Compound, Space group, Case, Theory, Remark, Calculated lowest direct bandgap [eV], expt.
ZnTe, -, +2% axial strain in the [111] direction, GLLB-SC, -, 1.943, unstrained ZnTe (F-43m): band gap = 2.26 eV (298 K)
monoclinic AlBN2, Pm, -, GW (G0W0@PBE), -, 4.570, -
hexagonal diamond Si, -, "under biaxial strain of +3% in the (0001) plane, other dimensions fixed", GW (G0W0@PBE), -, 1.156, "unstrained Si (diamond, Fd-3m): smallest direct gap = 3.4 eV (approximate)"
cubic ZrPtGe, F-43m, -1% axial strain in the [110] direction, HSE06@PBE, -, 2.309, -
w-BN, P63mc, -, r2SCAN meta-GGA, -, 8.998, "BN (hexagonal (layered), P63/mmc): smallest direct gap = 6.42 eV (film, 300 K, photocurrent excitation spectroscopy)"
zinc-blende AlP, F-43m, "+1.2% shear, axes [110] and [001]", GW (G0W0@LDA), -, 3.932, unstrained AlP (F-43m): smallest direct gap = 3.55 eV (300 K)
2H-SiC, P63mc, under biaxial strain of -0.8% in the (0001) plane, PBEsol0, -, 5.881, "unstrained SiC (3C, F-43m): smallest direct gap = 6.0 eV (298 K)"
InP, -, under biaxial strain of +2% in the (111) plane, GW (G0W0@PBE), -, 0.945, "unstrained InP (cubic (-43m), F-43m): band gap = 1.35 eV"
B3 ZnO, -, -, DFT-LDA, -, 0.707, band gap = 3.27 eV (zinc blende)
rhombohedral NaTlO2, R-3m, -, r²SCAN0, -, 2.892, -
rock-salt BaSe, -, -, HSE06 hybrid DFT, -, 3.020, "smallest direct gap = 3.66 eV (NaCl type, single crystal, 2 K, direct gap at X point)"
tetragonal ordered Ga0.75Al0.25P, P-4m2, -, DFT-LDA, -, 1.480, -
rhombohedral ZnBr2, R-3m, -, vdW-DF, -, 3.381, -
tetragonal ordered Ge0.75Si0.25, P-4m2, +4.5% axial strain in the [001] direction, HSE06 hybrid DFT, -, 1.199, -
Al3P2As, I-4m2, -, PBEsol+D3(BJ), -, 1.710, -
t-ZrO2, -, +3% axial strain in the [110] direction, GW (G0W0@LDA), -, 5.568, "ZrO2 (tetragonal, P42/nmc): smallest direct gap = 5.87 eV (film, nanostructure, 5 nm layers in Al2O3 nanolaminate, Al2O3 absorption subtracted, optical transmission and reflection)"
rhombohedral HfSiC2, R3m, under biaxial strain of -0.5% in the (0001) plane, HSE06@PBE, -, 2.087, -
trigonal BaGaSnH, P3m1, -, HSE06@PBE, -, 0.864, -
hexagonal NaNbS2, P63/mmc, -, rev-vdW-DF2, -, 1.351, -
B3 BeS, -, at 3 gigapascals, GW (G0W0@PBE), -, 7.272, -
NaCl-type BaTe, -, +1.5% axial strain in the [001] direction, PBE0@PBE, -, 3.288, -
layered LiNbO2, -, under biaxial strain of +1.5% in the (0001) plane, HSE06@PBE, -, 2.327, -
Ca2NH, R-3m, -, DFT-LDA, -, 1.947, -
rhombohedral NaNCS, R3m, -, optB86b-vdW, -, 4.195, -
spinel Mg2SiO4, -, "under biaxial strain of +1.6% in the (001) plane, other dimensions fixed", GGA-PBEsol, -, 4.593, "unstrained Mg2SiO4 (forsterite, Pnma): optical gap = 7.5 eV (single crystal, onset of absorption, possibly excitonic, band gap may be higher, optical transmission)"
rhombohedral ordered GeS0.5Te0.5, R-3m, -, r2SCAN meta-GGA, doubtful: the gap is so narrow that the bands may be crossed or inverted, 0.124, -
tetragonal ordered Ge0.25Si0.75, P-4m2, -, GW (G0W0@PBE), -, 1.101, -
CdTe, -, under biaxial strain of -1.2% in the (001) plane, WC, -, 0.604, "unstrained CdTe (cubic, F-43m): band gap = 1.45 eV"
β-Li3N, -, -, HSE06@PBE, -, 3.367, -
rhombohedral ordered ZnS0.5Te0.5, R3m, "under biaxial strain of +2.25% in the (0001) plane, other dimensions fixed", HSE06@PBE, -, 1.103, -
rhombohedral KNbO3, R3m, +1% axial strain in the [0001] direction, GW (G0W0@LDA), -, 4.576, -
Al2ScInN4, P4mm, -, r2SCAN meta-GGA, -, 1.192, -